{"formula": "Al4B6O15", "sg": "R3", "case": "Al on B's site, site 9b at 0.2 0.14 0.66", "xc": "r²SCAN with HSE06 band edges", "remark": "further charges may be stable", "emission FWHM at 300 K for hole capture in charge state -2 [eV]": 1.02}
{"formula": "Cd2SnSiAs4", "sg": "I-4", "case": "vacancy on the cadmium sublattice, crystallographic site 2c, frac. coords. [0, 0.5, 0.25]", "xc": "r²SCAN+rVV10 with HSE06 band edges", "remark": "further charges may be stable", "ZPL of the conduction-band-to-defect transition (initial charge state +2) [eV]": 0.60, "structural relaxation energy after a defect of charge +2 captures an electron [eV]": 0.29, "⟨ħω⟩ (e⁻ capture, initial q = +2) [meV]": 15, "Huang–Rhys factor (lower bound) for electron capture in the +2 charge state": 19.6, "classical barrier for nonradiative electron capture in the +2 charge state [eV]": 0.08, "luminescence band maximum for radiative capture of an electron by the defect with charge +2 [eV]": 0.30}
{"formula": "Ta5B6", "sg": "Cmmm", "experimental value": "volume = 10.61 Å³/atom (diffraction)", "xc": "DFT (r2SCAN)", "atomic volume [Å³ per atom]": 10.6}
{"formula": "Bi2NiGaO6", "sg": "R3", "case": "(0001) surface plane, top layer Ga, then 3 O, from the bulk band edges", "xc": "DFT (r2SCAN)", "E_vac − E_VBM [eV]": 4.93}
{"formula": "Cs(NH3)OH", "sg": "P21/c", "case": "(001) surface, ending in H (out of CsH2) over H, N, half a plane of H, N, H, Cs, half a plane of H, H, CsH (out of CsH2) and H", "xc": "r²SCAN+rVV10", "occupied surface-state energy relative to the VBM [eV]": 0.17, "mean in-plane tensile surface stress [N/m]": 0.1}
{"formula": "m-ZrO2", "case": "complex formed by zirconium-site hafnium and zirconium-site gallium", "xc": "hybrid DFT (HSE06)", "remark": "the host may rearrange around Ga_Zr–Hf_Zr(+2); shallow levels aren't counted", "most positive stable charge state [e]": 2}
{"formula": "NbS2", "sg": "R-3m", "case": "(01-18) surface plane, top layer S (out of NbS2), then NbS (out of NbS2) and NbS2", "xc": "r²SCAN+rVV10", "Δz of surface S (positive away from the slab center) [angstrom]": -0.34}
{"formula": "Mg2Au3Zn", "sg": "P4/mmm", "case": "(001) surface plane, top layer half a layer of Zn, then Au", "xc": "DFT (r2SCAN)", "Δz of surface Zn (positive away from the slab center) [angstrom]": -0.34}
{"formula": "NdRh2B2C", "sg": "I4/mmm", "case": "(112) surface plane, top layer B, then NdRh2C", "xc": "DFT (r2SCAN)", "work function [eV]": 4.09}
{"formula": "Pb2NbO2(SeO3)2Cl", "sg": "P2_1", "case": "lead-site thallium, 2a (0.18, 0, 0.2), allowed μ_i giving the lowest defect ΔH_f", "xc": "r²SCAN with HSE06 band edges", "remark": "further charges may be stable", "E_f(q = +1, E_F = E_VBM) [eV]": 0.21, "E_f(q = 0, E_F = E_VBM) [eV]": 1.34, "E_f(q = -1, E_F = E_VBM) [eV]": 2.32}
{"formula": "GaSiSe", "sg": "R-3m", "case": "(0001) surface plane, top layer Se, then Ga, from the bulk band edges", "xc": "r²SCAN+rVV10", "E_vac − E_VBM [eV]": 5.14}
{"formula": "Ba4RhSbO8", "sg": "Cmmm", "case": "antimony-site silicon, defect formation energy minimized over growth conditions", "xc": "r²SCAN with HSE06 band edges", "remark": "further charges may be stable", "E_f(q = -1, E_F = E_VBM) [eV]": 3.83}
{"formula": "AlN", "case": "complex formed by aluminum-site gallium and nitrogen-site carbon", "xc": "hybrid DFT (HSE06)", "remark": "C_N–Ga_Al(+5) may not be converged; shallow levels aren't counted", "most positive stable charge state [e]": 5}
{"formula": "Lu2RuTiO7", "sg": "Fd-3m", "case": "random alloy", "xc": "DFT (r2SCAN)", "mean separation between nearest-neighbor ruthenium and oxygen atoms [angstrom]": 1.99, "mean separation between nearest-neighbor titanium and oxygen atoms [angstrom]": 1.96}
{"formula": "bcc Cr", "case": "isolated Te solute atom", "xc": "DFT (r2SCAN)", "remark": "it replaces Cr", "E_sol relative to the pure solute element [eV]": 2.23, "heat of solution ΔH_sol at the solubility limit [eV]": 3.04, "solute relaxation volume [Å³ per solute atom]": 6.2}
{"formula": "LaMgPdGe2", "sg": "I-4m2", "case": "(001) surface, ending in MgPd over Ge and, on the other side, ending in Ge over La", "xc": "DFT (r2SCAN)", "mean surface energy γ [J m⁻²]": 1.28, "mean direction-averaged surface stress (tensile positive) [N/m]": 1.5}
{"formula": "CrTa2O6", "sg": "P42/mnm", "xc": "DFT (r2SCAN)", "nearest-neighbour bond length d(Cr–O) [angstrom]": 1.97, "nearest-neighbour bond length d(Ta–O) [angstrom]": 2.00}
{"formula": "stannite Cu2HgSiTe4", "experimental value": "density = 6.5416 g/cm³ (tetragonal, calculated from X-ray cell)", "xc": "r²SCAN+rVV10", "convex hull distance ΔE_hull [meV atom⁻¹]": 0.0, "E_coh per atom [eV per atom]": 3.11, "crystal density [g/cc]": 6.53, "formation energy with SOC [eV per atom]": -0.125}
{"formula": "tetragonal perovskite SrZrO3", "case": "native oxygen interstitial, defect formation energy minimized over growth conditions", "xc": "r²SCAN with HSE06 band edges", "remark": "further charges may be stable; The perfect crystal gains by a distortion that a defect or a carrier set off in another calculation, so it is probably unstable at 0 K, and these numbers are for the undistorted form", "defect formation energy with E_F halfway between the VBM and CBM [eV]": 1.30}
{"formula": "Co2Ni", "sg": "Cmcm", "case": "(110) surface, ending in half a plane of Co over CoNi", "xc": "DFT (r2SCAN)", "mean in-plane tensile surface stress [N/m]": 1.3}
{"formula": "Cs2Ni3S4", "sg": "P6_3/mmc", "case": "sulfur-site oxygen, reduced coordinates (0, 0, 0.15), position 4e", "xc": "r²SCAN+rVV10 with HSE06 band edges", "(+/0) level relative to the valence band maximum [eV]": 0.10, "(+/0) level's depth below the conduction band minimum [eV]": 2.28}
{"formula": "BaTiSi3O9", "sg": "P-6c2", "case": "(0001) surface plane, top layer half a layer of BaTi, then 3 O", "xc": "DFT (r2SCAN)", "Δz of surface Ti (positive away from the slab center) [angstrom]": -0.52, "Δz of surface Ba (positive away from the slab center) [angstrom]": 0.11}
{"formula": "HgCd3S4", "sg": "P-43m", "case": "sulfur-site fluorine, defect formation energy minimized over growth conditions", "xc": "r²SCAN+rVV10 with HSE06 band edges", "remark": "further charges may be stable", "E_f(q = +1, E_F = E_VBM) [eV]": -0.17, "E_f(q = -1, E_F = E_VBM) [eV]": 2.96}
{"formula": "MnFe2AuN", "sg": "P4/mmm", "case": "(101) surface plane, top layer half a layer of MnFe, then FeAuN", "xc": "DFT (r2SCAN)", "mean surface energy γ [J m⁻²]": 1.94, "mean direction-averaged surface stress (tensile positive) [N/m]": 0.5}